Calculations on TiSn (space group P-6m2) with PET-OMAD-S (machine-learned potential) yield a volume of 28 A^3/atom.
Calculations on Ge4SnSiN8 (space group R3m) ((0001) in-plane biaxial strain of -0.5%) with PET-OMat-S+D3(BJ) (machine-learned potential) yield a volume of 10 A^3/atom.
Calculations on MgRu6As2P2 (space group Amm2) ((001) in-plane biaxial strain of +2%) with PET-MAD-S 1.6 (machine-learned potential) yield a volume of 15 A^3/atom.
Calculations on δ-GaSe (space group P63mc) with PBE+D3(BJ) yield a volume of 25 A^3/atom. When it is measured, the volume is 24.41 Å³/atom (diffraction).
With PBEsol, we obtain for BaSrHf2O6 (space group R3m) a volume of 14 A^3/atom.
With PBE, we obtain for PtNiAl2 (space group Pmn2_1) ((100) in-plane biaxial strain of +0.5%) a volume of 14 A^3/atom.
With GFN1-xTB (tight binding), we obtain for In2PAs (space group P3m1) a volume of 27 A^3/atom.
With r2SCAN+rVV10, we obtain for PdPtTe2 (space group R3m) a volume of 23 A^3/atom.
With PBE, we obtain for SnGeSb4Te8 (space group Cm) (-1% uniaxial strain along [001]) a volume of 34 A^3/atom.
Calculations on cubic cesium cadmium trichloride (space group Pm-3m) ((001) in-plane biaxial strain of -1.5%) with PBEsol yield a volume of 28 A^3/atom. Measurements on unstrained CsCdCl3 (Pm-3m) find a volume of 28.12 Å³/atom (diffraction).
Calculations on BiVSe4 (space group Cmmm) with PBEsol yield a volume of 26 A^3/atom.
With PET-OMat-S (machine-learned potential), we obtain for Ni20B6Sn3 (space group Fm-3m) (-1.5% strain applied along the [111] axis) a volume of 10 A^3/atom. When unstrained Ni20B6Sn3 (Fm-3m) is measured, the volume is 10.26 Å³/atom (diffraction).
Calculations on Y2ScAlN4 (space group R-3m) (R3m atomic arrangement with 40% mixed pairs) with PET-OMat-S+D3(BJ) (machine-learned potential) yield a volume of 12 A^3/atom.
Calculations on MgZnO2 (space group C2/m) (+3% strain applied along the [010] axis) with r2SCAN+D3(BJ)-ATM yield a volume of 10 A^3/atom.
With PBEsol, we obtain for CuAu-I ordered InGaAs2 (space group P-4m2) ((001) in-plane biaxial strain of +0.75%) a volume of 26 A^3/atom.
Calculations on K2HfF6 (space group C2/c) (+1% biaxial strain in the (001) plane) with PET-OMAD-S (machine-learned potential) yield a volume of 14 A^3/atom.